Computed values

Compound; Symmetry; Case; observed; Theory; Remark; Result
Mn2AlB2 MAB phase; -; uniaxially strained by -0.5% along [100]; -; PET-OMat-S (machine-learned potential); -; "strain energy per atom 0.272 meV per atom; tension-positive uniaxial stress -1.940 GPa"
SnGe5N8; F-43m; -; -; PET-MAD-S 1.6 (machine-learned potential); -; "VRH shear modulus G 141.2 GPa; VRH-averaged elastic modulus E 349.4 GPa; elastic tensor component C11 333.3 GPa; elastic tensor component C12 166.4 GPa; elastic tensor component C44 200.8 GPa; Hill-averaged Poisson ratio 0.238"
cubic GdPd3; Pm-3m; -; volume 16.98 Å³/atom (diffraction); MACE-MPA-0 (machine-learned potential); -; atomic volume 18 Å³ per atom
monoclinic InGaAl2N4; Pm; -2.4% equibiaxial strain in (010); -; PBEsol; -; "lattice parameter a 5.127 Å; length of lattice vector b 3.281 Å; c-axis lattice parameter 5.481 Å; ρ 5.306 g/cc; ⟨d_NN⟩ 1.904 Å; smallest first-neighbour distance of nitrogen 1.844 Å"
Cu2SnBi; P-6m2; -; -; PBEsol; -; atomic volume 20 Å³ per atom
hexagonal BN; -; uniaxially strained by +1.6% along [11-20]; -; rev-vdW-DF2; doubtful; direction-averaged hole mass m_h (harmonic mean) 0.978 mₑ
monoclinic BaO6BrCl; Cc; -; -; HSE06@PBE; -; theoretical direct gap E_g,dir 5.786 eV
Mg6SeTe5; Cmmm; +1.6% biaxial strain in the (001) plane; -; r2SCAN; -; theoretical bandgap energy 1.0 eV
ScGaAl4N6; Cm; -; -; PBE0; -; theoretical direct gap E_g,dir 5.661 eV
fluorite-type CoSi2; Fm-3m; -0.8% biaxial strain in the (001) plane; -; r2SCAN; -; "electronic density of states near the Fermi level (within about 0.2 eV) 0.320 states/eV per atom; Fermi velocity averaged over the Fermi surface 7.847 10⁵ m/s; strain energy per atom 1.026 meV per atom; avg. in-plane stress (+ = tension) -1.681 GPa"
rhombohedral La2WTe6; R-3; under an applied pressure of 1.5 GPa; -; PBE; -; "lattice parameter a 7.815 Å; c-axis lattice parameter 15.49 Å; ρ 7.463 g/cc; ⟨d_NN⟩ 2.838 Å; first-shell ⟨d⟩ at the Te site 2.725 Å"
orthorhombic KV2O5; Pmmn; -; -; PBEsol; -; atomic volume 14 Å³ per atom
Heusler LiAg2In; -; uniaxially strained by -1% along [111]; unstrained LiAg2In (Fm-3m): volume 17.72 Å³/atom (diffraction); CHGNet 0.3.0 (machine-learned potential); -; atomic volume 18 Å³ per atom
trigonal CdHgCu2S4; P3m1; -; -; PET-OMat-S (machine-learned potential); without LO-TO splitting; top zone-centre optical mode 303 cm⁻¹
trigonal SiGe15; P3m1; +1% equibiaxial strain in (0001); -; SevenNet-l3i5 (machine-learned potential); -; "strain energy per atom 1.624 meV per atom; avg. in-plane stress (+ = tension) 1.079 GPa"
tetragonal LiSbSe2; I41/amd; +0.75% equibiaxial strain in (100); -; r2SCAN+rVV10; -; theoretical bandgap energy 0.0 eV
rhombohedral ScInN2; R-3m; uniaxially strained by +2.4% along [1-100]; -; PBE; -; static ε_r 58
PbCaTiSnO6; F-43m; on the lattice of PbCaHfSnO6; -; rSCAN; -; theoretical bandgap energy 3.1 eV
monoclinic Pt3Zn3Ga2; Pm; -; -; PBE; -; electronic density of states near the Fermi level (within about 0.2 eV) 0.325 states/eV per atom
BiSbS3; -; free-standing 2D crystal, uniaxial strain ε_yy = +0.75%, y in-plane and ⊥ shortest lattice vector; -; HSE06@PBE; -; theoretical direct gap E_g,dir 1.681 eV
InGaAlN3; P3m1; +3.6% uniaxial strain along [0001]; -; PBEsol; -; "strain energy per atom 14.31 meV per atom; tension-positive uniaxial stress 10.57 GPa"
Hg3Zn5S8; Pm; +3% uniaxial strain along [010], other dimensions held; -; LDA; -; theoretical direct gap E_g,dir 0.696 eV
trigonal Ge2Ga2Se5; P-3m1; -; -; WC; -; electronic density of states near the Fermi level (within about 0.2 eV) 0.185 states/eV per atom
NaLiNb2O6; R3; -; -; HSEsol; -; theoretical direct gap E_g,dir 4.513 eV
Li9P2N; R-3m; +1.5% biaxial strain in the (10-10) plane; -; optB86b-vdW; -; direction-averaged hole mass m_h (harmonic mean) 0.949 mₑ
hexagonal LaRu3Si2; P6/mmm; -; -; PBEsol; -; ΔH_f -0.6 eV per atom
monoclinic Ge8SSe7; Pm; -2.4% equibiaxial strain in (001); -; LDA; -; "strain energy per atom 9.487 meV per atom; avg. in-plane stress (+ = tension) -2.272 GPa"
trigonal Cd2Zn2S3Se; P3m1; -; -; Stillinger-Weber (force field); -; "elastic tensor component C44 33.77 GPa; Hill-averaged Poisson ratio 0.280; polycrystalline longitudinal sound velocity 5.088 km s⁻¹; polycrystalline transverse sound velocity 2.811 km s⁻¹; Θ_D (elastic) 328.1 K"
orthorhombic FeSi2; Fmmm; -; -; PBE; -; net magnetization 0.0 μ_B/atom
Fe2PtPd; P4/mmm; -; -; EAM (force field); -; "elastic tensor component C44 88.92 GPa; Hill-averaged Poisson ratio 0.360; polycrystalline longitudinal sound velocity 4.516 km s⁻¹; polycrystalline transverse sound velocity 2.110 km s⁻¹; Θ_D (elastic) 300.3 K"
orthorhombic Zn2CdO3; Cmc21; +3% equibiaxial strain in (001); -; PET-OMat-S+D3(BJ) (machine-learned potential); -; lowest q = 0 optical phonon frequency ν_opt (minus sign if imaginary) 79.36 cm⁻¹
IrO2; -; free-standing 2D crystal, +0.5% equibiaxial in-plane strain; -; r2SCAN+SOC; -; theoretical bandgap energy 0.0 eV